Relaxed structures from a DFT study of interstitial Pt in PbS (Fm-3m)

They can include metastable forms and reference structures, such as a clean host or a free molecule. Learned potentials proposed many of the starting structures, and made any amorphous part.

A periodic cell (Pb64PtS64), relaxed in r2SCAN+rVV10:
129
Lattice="-11.8838 0 11.8838 0 11.8838 11.8838 -11.8838 11.8838 0" pbc="T T T"
Pb -2.964 2.96 0.006
Pb -5.939 5.899 0.047
Pb -8.891 8.906 0.078
S -2.973 2.961 2.974
Pb -0.005 2.96 2.965
S -5.948 5.93 3.006
Pb -2.98 5.91 2.982
S -8.914 8.906 3.01
S -11.889 11.881 2.964
Pb -8.916 11.884 2.973
Pb -5.968 8.909 3.056
S -8.93 5.919 5.923
S -3.006 5.93 5.949
Pb -0.046 5.9 5.94
S -11.845 8.906 5.94
Pb -8.906 8.91 5.948
Pb -11.881 11.885 5.938
S -8.935 11.877 5.919
S -11.898 14.845 5.937
S -5.953 2.942 5.953
Pb -5.963 5.909 5.963
Pb -14.777 8.906 5.963
S -5.977 8.903 5.979
Pb -3.055 8.909 5.968
S -14.876 11.886 5.951
Pb -5.967 11.906 5.967
Pb -14.879 14.835 5.95
S -8.901 2.942 8.9
Pb -11.858 2.952 8.904
Pb -14.806 5.9 8.914
S -11.848 5.931 8.905
Pb -8.891 5.909 8.891
S -5.923 5.92 8.93
S -14.668 8.909 8.875
Pb -11.798 8.909 8.887
S -8.876 8.904 8.875
Pb -5.948 8.909 8.907
S -3.011 8.906 8.915
Pb -0.078 8.905 8.891
Pb -14.796 11.927 8.914
S -11.846 11.886 8.904
Pb -8.886 11.906 8.887
S -5.919 11.879 8.935
Pb -2.972 11.884 8.917
Pb -17.812 14.836 8.927
S -14.839 14.855 8.918
Pb -11.854 14.869 8.903
S -8.899 14.869 8.899
Pb -14.853 17.817 8.915
S -11.867 17.812 8.902
S -17.753 11.888 8.984
Pb -17.422 8.949 9.315
S -8.905 5.93 11.847
Pb -8.886 8.909 11.798
S -5.94 8.906 11.844
S -8.904 11.886 11.845
S -11.88 2.96 11.88
S -14.838 5.94 11.9
Pb -11.872 5.91 11.873
S -11.901 8.909 11.901
S -20.787 11.887 11.86
Pb -17.824 11.928 11.941
S -14.838 11.878 11.899
Pb -11.872 11.908 11.873
Pb -5.937 11.884 11.881
S -2.964 11.882 11.889
Pb -20.787 14.835 11.858
S -5.936 14.845 11.9
S -17.82 14.855 11.899
Pb -14.847 14.861 11.891
S -11.879 14.856 11.88
Pb -8.902 14.87 11.855
Pb -17.823 17.817 11.885
S -14.847 17.819 11.89
Pb -11.869 17.833 11.87
S -8.902 17.812 11.866
Pb -14.842 20.792 11.896
S -11.893 20.792 11.894
Pb -14.786 8.908 11.951
S -17.863 8.909 12.069
S -8.873 8.908 14.668
S -11.899 5.939 14.838
Pb -8.914 5.9 14.807
S -14.836 8.909 14.836
Pb -11.951 8.908 14.787
Pb -5.962 8.905 14.777
S -11.899 11.878 14.839
Pb -8.913 11.926 14.796
S -20.801 14.845 14.838
Pb -11.89 14.861 14.847
S -8.916 14.854 14.84
S -11.89 17.819 14.848
S -14.844 20.792 14.845
Pb -11.895 20.792 14.842
S -17.833 11.887 14.892
Pb -14.864 11.908 14.866
S -5.95 11.887 14.877
Pb -5.949 14.835 14.879
Pb -17.834 14.87 14.883
S -14.857 14.856 14.858
S -17.836 17.813 14.871
Pb -14.867 17.833 14.868
Pb -8.915 17.817 14.854
Pb -14.866 23.753 14.867
Pb -9.316 8.947 17.422
S -17.683 20.789 17.683
S -14.892 11.886 17.834
Pb -11.941 11.926 17.825
S -8.984 11.887 17.753
Pb -8.926 14.837 17.813
Pb -20.811 14.873 17.81
S -17.837 14.869 17.838
Pb -14.882 14.87 17.836
S -11.897 14.853 17.82
S -20.867 17.792 17.754
S -14.871 17.813 17.836
Pb -11.884 17.817 17.823
S -12.069 8.908 17.864
Pb -17.882 17.904 17.883
Pb -17.869 23.686 17.871
Pt -19.312 20.74 19.311
Pb -20.737 17.905 20.739
S -11.861 11.887 20.787
S -14.838 14.845 20.802
Pb -17.809 14.874 20.812
Pb -20.75 23.686 20.752
S -17.754 17.792 20.868
S -20.94 20.791 20.94
Pb -23.754 23.753 23.755

A periodic cell (Pb64PtS64), relaxed in r2SCAN+rVV10:
129
Lattice="-11.8838 0 11.8838 0 11.8838 11.8838 -11.8838 11.8838 0" pbc="T T T"
Pb -8.884 8.922 0.037
Pb -11.849 11.877 0.037
Pb -5.912 6.005 0.091
Pb -5.899 2.983 2.998
S -2.924 2.976 2.996
Pb -8.879 5.919 2.99
Pb -2.93 5.949 3.021
S -5.911 5.959 3.003
Pb -11.858 8.906 2.998
S -8.887 8.9 2.995
Pb -5.917 8.945 3.026
Pb -14.848 11.889 2.985
S -11.877 11.881 2.999
Pb -8.893 11.871 3.035
Pb -11.822 14.847 3.033
Pb -5.927 0.013 5.942
S -5.901 2.984 5.947
Pb -14.833 8.921 5.949
Pb -8.885 8.871 5.941
S -8.96 11.82 5.944
Pb -11.893 11.879 5.944
Pb -8.86 2.955 5.952
Pb -11.846 5.931 5.95
S -8.882 5.912 5.967
Pb -5.906 5.941 5.977
S -2.942 5.948 5.974
S -11.866 8.9 5.976
S -5.92 8.927 5.967
Pb -2.953 8.925 5.988
S -14.868 11.891 5.971
S -11.846 14.845 5.968
Pb -14.823 14.861 5.975
Pb -11.839 17.809 5.994
Pb -5.968 11.943 6.05
Pb -8.811 14.789 6.065
S -8.84 2.941 8.932
S -5.928 5.906 8.941
Pb -14.756 6.013 8.946
S -11.888 5.963 8.946
S -8.836 8.728 8.944
Pb -11.917 8.842 8.943
Pb -5.928 8.833 8.944
S -14.801 8.898 8.943
S -2.928 8.907 8.943
Pb -17.818 9.003 8.949
S -5.783 11.752 8.938
Pb -20.765 11.894 8.945
S -17.846 11.927 8.936
Pb -14.912 11.906 8.95
S -12.04 11.931 8.947
Pt -7.409 13.385 8.861
Pb -11.938 14.836 8.947
S -14.863 14.857 8.929
S -9.037 15.01 8.945
Pb -14.819 17.836 8.946
S -11.881 17.84 8.947
Pb -11.862 20.79 8.945
Pb -11.768 2.946 8.953
Pb -8.856 5.858 8.952
Pb -9.283 11.479 9.009
Pb -17.794 14.851 8.957
Pb -5.949 11.928 11.85
S -11.82 2.968 11.918
S -8.883 5.912 11.922
S -14.818 5.959 11.914
S -17.798 8.948 11.923
Pb -14.831 8.926 11.946
S -11.864 8.903 11.914
S -5.917 8.941 11.918
S -8.958 11.821 11.92
S -20.796 11.874 11.911
Pb -17.819 11.907 11.941
S -14.869 11.891 11.921
S -2.977 11.894 11.917
S -11.836 14.849 11.917
Pb -8.839 14.816 11.851
S -17.779 14.876 11.902
Pb -14.824 14.859 11.924
S -5.837 14.923 11.913
Pb -17.789 17.822 11.924
S -14.825 17.833 11.918
Pb -11.835 17.811 11.91
S -8.881 17.81 11.922
Pb -14.835 20.815 11.906
S -11.856 20.793 11.916
Pb -14.759 2.973 11.973
Pb -11.84 5.932 11.953
Pb -8.881 8.854 11.97
Pb -11.913 11.884 11.965
Pb -20.742 14.839 11.95
S -11.853 5.939 14.896
S -14.825 8.916 14.891
Pb -11.859 8.903 14.904
S -8.886 8.902 14.884
S -17.814 11.898 14.895
Pb -14.855 11.891 14.907
S -11.875 11.88 14.886
Pb -8.896 11.875 14.879
S -5.933 11.897 14.861
S -20.751 14.844 14.895
S -8.871 14.845 14.86
Pb -17.774 14.867 14.922
S -14.808 14.861 14.875
Pb -11.827 14.852 14.874
Pb -20.756 17.798 14.911
S -17.795 17.843 14.881
Pb -14.817 17.831 14.886
S -11.856 17.824 14.88
Pb -17.799 20.82 14.874
S -14.827 20.801 14.879
S -8.905 11.88 17.837
S -11.825 14.846 17.849
S -17.727 14.92 17.821
Pb -14.778 14.86 17.833
Pb -17.79 17.864 17.83
S -17.802 20.828 17.85
S -11.858 8.91 17.86
S -14.849 11.895 17.853
Pb -11.853 11.879 17.855
S -20.763 17.821 17.852
S -14.818 17.839 17.862
Pb -20.769 20.804 17.855
Pb -14.752 11.906 20.827
S -11.831 11.885 20.828
S -14.641 14.813 20.824
Pb -20.751 17.914 20.832
S -17.85 18.016 20.833
S -20.76 20.851 20.823
Pb -17.394 15.269 20.909

A periodic cell (Pb27PtS27, charge +1, atomic moments summing to 0.8 μB), relaxed in r2SCAN+rVV10 with forces of up to 0.13 eV/Å left:
55
Lattice="8.9129 0 -8.9129 0 8.9129 -8.9129 8.9129 8.9129 0" pbc="T T T"
Pb 14.412 12.286 -15.319
S 8.99 8.823 -14.809
S 11.713 11.874 -14.763
S 14.917 15.007 -14.83
Pb 5.967 6.025 -11.945
Pb 8.939 8.889 -11.901
S 6.071 8.998 -11.933
Pb 11.911 11.848 -11.902
Pb 8.956 14.809 -11.891
Pb 11.892 17.778 -11.88
S 9.007 5.941 -11.839
S 11.993 8.888 -11.83
S 9.04 11.867 -11.796
S 14.978 12.105 -11.772
S 11.979 14.833 -11.842
Pb 14.765 8.705 -11.68
S 6.073 11.872 -9.098
Pb 8.887 5.912 -8.953
Pb 5.98 8.914 -8.987
Pb 8.922 11.848 -8.95
Pb 5.918 2.974 -8.883
S 6.014 5.948 -8.893
S 11.972 5.921 -8.859
Pb 0.068 8.863 -8.902
S 3.038 8.909 -8.857
S 8.976 8.875 -8.881
Pb 11.847 8.877 -8.903
S 14.923 8.922 -8.887
S 11.968 11.872 -8.855
S 8.982 14.826 -8.856
Pb 11.882 14.839 -8.944
S 8.997 2.937 -8.826
S 6.06 8.883 -6.07
Pb 5.926 0.045 -5.96
Pb 8.842 2.928 -5.96
S 5.844 3.005 -5.958
Pb 5.911 5.91 -5.997
Pb 11.758 5.984 -5.964
Pb 11.791 11.881 -6.005
Pb 8.893 14.818 -5.958
S 3.019 5.94 -5.892
S 8.943 5.857 -5.888
Pb 8.94 8.843 -5.937
Pb 2.969 8.887 -5.946
S 11.956 8.924 -5.893
S 8.749 11.77 -5.828
Pt 6.608 10.638 -4.584
Pb 5.942 2.963 -3.051
Pb 2.928 5.899 -3.008
S 6.034 5.934 -2.963
Pb 0.053 2.916 -2.946
S 3.078 2.956 -2.929
S 9.069 8.847 -2.878
Pb 2.874 2.935 -0.093
Pb 5.952 5.96 -0.092

A periodic cell (Pb27PtS27, charge +2), relaxed in HSE06 with forces of up to 0.16 eV/Å left:
55
Lattice="8.9129 0 -8.9129 0 8.9129 -8.9129 8.9129 8.9129 0" pbc="T T T"
S 11.728 11.916 -15.026
Pb 8.969 6.098 -14.867
S 8.94 8.981 -14.859
Pb 11.914 8.976 -14.855
S 14.949 14.874 -14.943
Pb 11.901 14.867 -14.832
Pt 13.381 11.908 -13.38
S 8.901 5.964 -11.888
Pb 11.902 6.045 -11.904
Pb 8.88 8.842 -11.887
S 5.92 8.952 -11.911
Pb 14.832 8.986 -11.937
S 8.964 11.918 -11.88
Pb 14.84 14.873 -11.894
Pb 11.89 17.796 -11.913
S 11.824 8.967 -11.813
S 11.83 14.897 -11.824
S 15.029 11.927 -11.728
Pb 11.548 11.891 -11.546
Pb 14.871 6.106 -8.96
S 11.884 11.922 -8.963
Pb 8.907 0.046 -8.931
Pb 5.956 3.02 -8.865
S 8.922 3.016 -8.919
S 5.955 5.974 -8.949
Pb 8.922 5.989 -8.921
S 11.893 5.965 -8.902
Pb 2.973 6.087 -8.896
Pb 11.872 8.842 -8.896
Pb 5.951 8.855 -8.94
S 2.98 8.971 -8.894
S 8.925 8.971 -8.916
S 14.864 8.982 -8.93
S 5.959 11.934 -8.877
Pb 8.92 11.925 -8.918
S 8.923 14.886 -8.919
Pb 6.297 12.014 -6.295
Pb 8.865 3.02 -5.958
S 8.948 5.973 -5.953
S 6.01 8.933 -5.997
Pb 8.923 8.854 -5.967
S 8.877 11.935 -5.957
Pb 3.022 3.009 -5.903
S 3.019 5.983 -5.921
Pb 5.938 6.062 -5.938
S 11.921 8.939 -5.913
Pb 14.839 8.905 -5.949
S 5.829 2.981 -5.829
S 3.101 3.021 -3.097
Pb 0.064 3.017 -2.973
Pb 5.903 3.025 -3.024
S 5.92 5.999 -3.016
Pb 8.904 6.094 -2.97
S 8.902 8.974 -2.975
Pb 2.971 3.014 -0.065

A periodic cell (Pb27PtS27, charge +1, net moment 1 μB), relaxed in HSE06:
55
Lattice="8.9129 0 -8.9129 0 8.9129 -8.9129 8.9129 8.9129 0" pbc="T T T"
S 11.747 11.922 -15.007
Pb 8.969 6.08 -14.873
S 8.953 8.968 -14.86
S 14.941 14.897 -14.938
Pb 11.926 9.004 -14.832
Pb 11.93 14.848 -14.82
Pt 13.379 11.917 -13.376
S 8.892 5.975 -11.888
Pb 11.892 6.04 -11.892
S 5.921 8.936 -11.919
Pb 8.867 8.865 -11.888
Pb 14.809 9.008 -11.948
S 8.853 11.926 -11.877
Pb 14.82 14.85 -11.927
S 11.824 8.946 -11.813
S 11.822 14.905 -11.817
S 15.011 11.927 -11.745
Pb 11.51 11.923 -11.51
S 5.954 5.978 -8.954
Pb 14.872 6.082 -8.967
Pb 5.951 8.869 -8.968
S 5.963 11.931 -8.988
Pb 8.91 0.049 -8.929
Pb 5.932 3.015 -8.861
S 8.922 3.015 -8.919
Pb 8.92 5.983 -8.92
S 11.891 5.974 -8.89
Pb 2.969 6.076 -8.877
Pb 11.874 8.864 -8.883
S 2.98 8.964 -8.884
S 8.924 8.966 -8.917
S 14.868 8.969 -8.942
Pb 8.919 11.928 -8.921
S 11.88 11.925 -8.852
S 8.923 14.89 -8.92
Pb 6.333 11.961 -6.332
S 6.022 8.937 -6.013
Pb 8.953 8.869 -5.966
Pb 14.854 8.906 -5.957
S 8.99 11.929 -5.96
Pb 3.05 3.012 -5.878
S 5.895 3.001 -5.895
Pb 8.86 3.016 -5.934
S 3.016 6 -5.915
Pb 5.95 6.046 -5.947
S 8.954 5.976 -5.95
S 11.928 8.93 -5.911
Pb 5.877 3.018 -3.051
Pb 0.068 3.014 -2.997
S 3.036 3.013 -3.031
S 5.918 6.008 -3.015
Pb 8.879 6.077 -2.969
Pb 11.883 8.899 -2.989
S 8.897 8.966 -2.973
Pb 2.994 3.014 -0.068

A periodic cell (Pb27PtS27), relaxed in HSE06:
55
Lattice="8.9129 0 -8.9129 0 8.9129 -8.9129 8.9129 8.9129 0" pbc="T T T"
S 14.987 14.813 -14.992
S 8.879 8.893 -14.858
Pb 11.883 8.915 -14.854
S 11.817 11.781 -14.925
Pb 8.87 11.797 -14.841
Pb 14.794 11.938 -14.782
Pb 14.808 17.727 -14.8
Pt 13.366 14.769 -13.371
S 9.043 5.914 -11.905
S 11.908 8.921 -11.921
Pb 14.865 8.919 -11.875
Pb 8.976 8.966 -11.886
Pb 5.952 11.84 -11.876
S 8.922 11.853 -11.889
Pb 11.963 11.94 -11.948
Pb 11.941 17.727 -11.929
S 6.009 8.89 -11.816
S 14.909 11.78 -11.829
S 11.743 14.814 -11.751
Pb 6.326 5.979 -11.497
S 11.906 5.922 -9.047
Pb 11.894 8.964 -8.966
Pb 2.985 11.796 -8.957
S 8.907 2.95 -8.919
Pb 8.915 5.921 -8.911
S 2.968 8.894 -8.949
S 8.909 8.863 -8.917
S 14.854 8.89 -8.891
Pb 5.941 8.964 -8.851
Pb 14.857 11.798 -8.859
S 5.937 11.853 -8.901
Pb 8.922 11.864 -8.908
S 11.878 11.856 -8.937
S 8.912 14.821 -8.916
Pb 8.919 17.811 -8.907
Pb 2.964 5.915 -8.845
S 5.922 5.915 -8.781
Pb 11.494 5.965 -6.331
Pb 0.068 5.915 -5.95
S 11.809 8.889 -6.021
S 5.916 2.881 -5.928
S 2.997 5.874 -5.92
Pb 5.916 5.92 -5.914
S 8.779 5.921 -5.919
S 5.908 8.92 -5.916
Pb 8.861 8.962 -5.932
Pb 11.885 11.835 -5.94
S 8.891 11.857 -5.949
S 2.983 2.88 -2.999
Pb 3.002 5.923 -2.998
S 5.914 5.87 -2.999
Pb 8.845 5.919 -2.965
S 8.933 8.888 -2.972
Pb 8.969 11.799 -2.971
Pb 5.95 5.918 -0.068

A periodic cell (Pb27PtS27, charge +2), relaxed in DD-RSH-CAM:
55
Lattice="8.9129 0 -8.9129 0 8.9129 -8.9129 8.9129 8.9129 0" pbc="T T T"
S 11.741 11.917 -15.013
Pb 8.964 6.1 -14.873
S 8.94 8.987 -14.861
Pb 11.91 8.976 -14.855
S 14.944 14.861 -14.939
Pb 11.909 14.869 -14.833
Pt 13.378 11.914 -13.377
S 8.901 5.957 -11.889
Pb 11.905 6.043 -11.901
Pb 8.875 8.848 -11.887
S 5.923 8.961 -11.909
Pb 14.83 8.985 -11.935
S 8.94 11.922 -11.877
Pb 14.839 14.878 -11.901
Pb 11.893 17.797 -11.912
S 11.824 8.98 -11.818
S 11.83 14.879 -11.826
S 15.015 11.929 -11.741
Pb 11.533 11.894 -11.534
S 5.955 5.967 -8.95
Pb 14.875 6.104 -8.957
Pb 5.951 8.858 -8.951
Pb 8.908 0.03 -8.928
Pb 5.953 3.018 -8.857
S 8.923 3.016 -8.919
Pb 8.924 6.003 -8.92
S 11.893 5.955 -8.901
Pb 2.968 6.09 -8.893
Pb 11.871 8.843 -8.894
S 2.978 8.977 -8.893
S 8.922 8.98 -8.916
S 14.866 8.988 -8.929
S 5.963 11.932 -8.9
Pb 8.921 11.929 -8.921
S 11.881 11.926 -8.939
S 8.924 14.879 -8.921
Pb 6.308 12.003 -6.307
Pb 8.856 3.014 -5.952
S 8.952 5.964 -5.951
Pb 8.93 8.854 -5.97
S 6.008 8.953 -6.002
S 8.902 11.935 -5.961
Pb 3.028 3.005 -5.899
S 3.014 5.973 -5.923
Pb 5.941 6.059 -5.935
S 11.918 8.947 -5.918
Pb 14.841 8.903 -5.946
S 5.838 2.986 -5.838
S 3.093 3.021 -3.088
Pb 0.072 3.015 -2.977
Pb 5.901 3.022 -3.029
S 5.924 5.989 -3.01
Pb 8.899 6.093 -2.964
S 8.902 8.979 -2.973
Pb 2.976 3.011 -0.072

A periodic cell (Pb27PtS27, charge +1, net moment 1 μB), relaxed in DD-RSH-CAM:
55
Lattice="8.9129 0 -8.9129 0 8.9129 -8.9129 8.9129 8.9129 0" pbc="T T T"
S 11.747 11.922 -15.006
Pb 8.971 6.074 -14.871
S 8.954 8.97 -14.861
S 14.941 14.893 -14.939
Pb 11.925 9.004 -14.833
Pb 11.929 14.849 -14.821
Pt 13.379 11.916 -13.376
S 8.891 5.973 -11.887
Pb 11.89 6.039 -11.89
S 5.919 8.938 -11.92
Pb 8.866 8.871 -11.889
Pb 14.81 9.007 -11.946
S 8.838 11.927 -11.878
Pb 14.821 14.85 -11.926
S 11.823 8.951 -11.812
S 11.821 14.901 -11.816
S 15.011 11.927 -11.745
Pb 11.509 11.924 -11.509
S 5.954 5.977 -8.954
Pb 14.871 6.077 -8.969
Pb 5.949 8.874 -8.97
S 5.962 11.931 -9.003
Pb 8.91 0.048 -8.929
Pb 5.931 3.016 -8.862
S 8.922 3.015 -8.919
Pb 8.92 5.984 -8.92
S 11.891 5.972 -8.889
Pb 2.97 6.07 -8.876
Pb 11.875 8.869 -8.881
S 2.979 8.965 -8.884
S 8.924 8.969 -8.917
S 14.868 8.971 -8.943
Pb 8.919 11.928 -8.921
S 8.923 14.888 -8.92
S 11.882 11.925 -8.838
Pb 6.334 11.959 -6.332
S 6.023 8.942 -6.014
Pb 8.954 8.874 -5.965
Pb 14.855 8.906 -5.959
S 9.004 11.929 -5.959
Pb 3.048 3.012 -5.879
S 5.9 3.001 -5.899
Pb 8.86 3.016 -5.933
S 3.018 5.998 -5.913
Pb 5.952 6.046 -5.949
S 8.955 5.975 -5.95
S 11.928 8.931 -5.91
Pb 0.067 3.014 -2.998
S 3.031 3.013 -3.027
Pb 5.878 3.018 -3.05
S 5.917 6.006 -3.016
Pb 8.877 6.072 -2.97
Pb 11.881 8.899 -2.987
S 8.896 8.968 -2.973
Pb 2.995 3.014 -0.067

A periodic cell (Pb27PtS27), relaxed in DD-RSH-CAM:
55
Lattice="8.9129 0 -8.9129 0 8.9129 -8.9129 8.9129 8.9129 0" pbc="T T T"
S 14.986 14.813 -14.991
S 8.879 8.894 -14.858
Pb 11.882 8.914 -14.855
S 11.817 11.785 -14.925
Pb 8.87 11.801 -14.841
Pb 14.798 11.935 -14.785
Pb 14.81 17.727 -14.802
Pt 13.366 14.772 -13.371
S 9.045 5.914 -11.907
S 11.909 8.922 -11.921
Pb 14.866 8.917 -11.875
Pb 8.976 8.963 -11.887
Pb 5.953 11.839 -11.876
S 8.922 11.854 -11.888
Pb 11.96 11.938 -11.944
Pb 11.939 17.728 -11.927
S 6.009 8.887 -11.815
S 14.91 11.785 -11.829
S 11.743 14.813 -11.752
Pb 6.327 5.976 -11.497
S 11.908 5.922 -9.049
Pb 11.895 8.961 -8.967
Pb 2.985 11.8 -8.957
S 8.907 2.951 -8.919
Pb 8.915 5.92 -8.911
S 2.968 8.895 -8.949
S 8.91 8.862 -8.917
S 14.854 8.891 -8.891
Pb 5.941 8.961 -8.851
Pb 14.856 11.802 -8.859
S 5.938 11.853 -8.901
Pb 8.922 11.863 -8.908
S 11.877 11.857 -8.937
S 8.912 14.821 -8.916
Pb 8.919 17.811 -8.907
Pb 2.962 5.915 -8.847
S 5.92 5.915 -8.78
Pb 11.494 5.962 -6.331
Pb 0.067 5.916 -5.952
S 11.808 8.885 -6.021
S 5.915 2.881 -5.927
S 2.997 5.874 -5.92
Pb 5.915 5.92 -5.912
S 8.777 5.921 -5.917
S 5.907 8.922 -5.915
Pb 8.861 8.959 -5.932
Pb 11.885 11.834 -5.94
S 8.891 11.857 -5.949
S 2.983 2.88 -2.999
Pb 3.003 5.923 -2.999
S 5.914 5.87 -2.999
Pb 8.847 5.919 -2.964
S 8.933 8.888 -2.971
Pb 8.968 11.803 -2.971
Pb 5.952 5.918 -0.067
